First-principles data

| Crystal | Symmetry | Case | Functional | Remark | Highest zone-center phonon frequency [cm⁻¹] | expt. |
|---|---|---|---|---|---|---|
| Ba2Cu | I4/mmm | on the lattice of Ba2Ag | GGA-PBEsol | without LO-TO splitting | 95 | - |
| Rb₂NaAsBr₂Cl₄ | #139 | constrained to the Cs₂NaAsBr₂Cl₄ lattice | r²SCAN | without LO-TO splitting | 256 | - |
| Mn₃Ga | #225 | - | HISS | without LO-TO splitting | 209 | - |
| L10 TiAl | - | - | PET-OMAD-S (machine-learned potential) | without LO-TO splitting | 306 | - |
| Ta₄Mo₃ | #191 | - | AM05 | without LO-TO splitting | 337 | - |
| Mg2Pd3Sb | P-3m1 | -1.2% biaxial strain in the (0001) plane | GGA-PBEsol | without LO-TO splitting | 272 | - |
| YBi₃O₄Se₂ | #38 | under biaxial strain of +0.5% in the (001) plane | r²SCAN | without LO-TO splitting | 517 | - |
| CdMnCr₄Se₈ | #216 | constrained to the MgMnCr₄Se₈ lattice | MACE-MPA-0 (machine-learned potential) | without LO-TO splitting | 273 | - |
| Mg₂AlIn₃O₈ | #166 | - | MACE-MPA-0 (machine-learned potential) | without LO-TO splitting | 610 | - |
| RbBa₂TaO₅ | #71 | - | SevenNet-l3i5+D3(BJ) (machine-learned potential) | without LO-TO splitting | 660 | - |
| eta-AuSn₄ | #68 | - | MACE-MPA-0 (machine-learned potential) | without LO-TO splitting | 122 | - |
| Co₂MnNiB₂ | #42 | +0.75% shear, axes [001] and [100] | r²SCAN | without LO-TO splitting | 575 | - |
| CaYCuGa | F-43m | - | WC | without LO-TO splitting | 208 | - |
| CaZrO3 | R3c | - | SevenNet-0+D3(BJ) (machine-learned potential) | without LO-TO splitting | 744 | - |
| half-Heusler VFeSb | - | under biaxial strain of -1.6% in the (001) plane | GGA-PBEsol | without LO-TO splitting | 295 | - |
| MgB₂SeS₃ | #8 | (100)-plane biaxial strain: +2.25%, cell clamped out of plane | GGA-PBEsol | without LO-TO splitting | 757 | - |
| Hf₂N₂Se | #194 | - | GGA-PBEsol | without LO-TO splitting | 624 | - |
| Sn₂PtS₄Se₂ | #156 | - | r2SCAN+D3(BJ) | without LO-TO splitting | 352 | - |
| TlCdRhI₆ | #149 | - | PET-MAD-S 1.6 (machine-learned potential) | without LO-TO splitting | 192 | - |
| Nb₃W | #225 | - | PET-MAD-S 1.6 (machine-learned potential) | without LO-TO splitting | 194 | - |
| Rb₂Na₂HfTe₄ | #21 | - | r2SCAN+D3(BJ) | without LO-TO splitting | 236 | - |
| BaMg4Ga2Pb | P4/mmm | - | HSE | without LO-TO splitting | 235 | - |
| RbLiTeF₆ | #149 | - | GGA-PBEsol | without LO-TO splitting | 504 | - |
| BaRu₂Sn₂ | #139 | - | GGA-PBEsol | without LO-TO splitting | 240 | - |
| MoSi₂ | #63 | - | PET-OMAD-S (machine-learned potential) | without LO-TO splitting | 370 | MoSi2 (I4/mmm): highest zone-centre phonon = 440 cm⁻¹ (Raman scattering) |
| Li₂HgSe₂ | #139 | - | PET-OMat-S (machine-learned potential) | without LO-TO splitting | 243 | - |
| O | #136 | - | SevenNet-0+D3(BJ) (machine-learned potential) | doubtful: it relaxed to a cell whose proportions differ from the given one's by over 8%; without LO-TO splitting | 1487 | - |
| CaCu5-type SrPt₅ | - | - | PET-OMat-S (machine-learned potential) | without LO-TO splitting | 199 | - |
| CdCuOS | P4/nmm | -0.75% biaxial strain in the (100) plane | HSE | without LO-TO splitting | 635 | - |
| Cs₂PbZn₂Te₄ | #12 | - | GGA-PBEsol | without LO-TO splitting | 193 | - |
| Pb₂CdSnTe₄ | #166 | - | DFT-LDA | without LO-TO splitting | 133 | - |
| Sc₂RuNi | #123 | - | AM05 | without LO-TO splitting | 322 | - |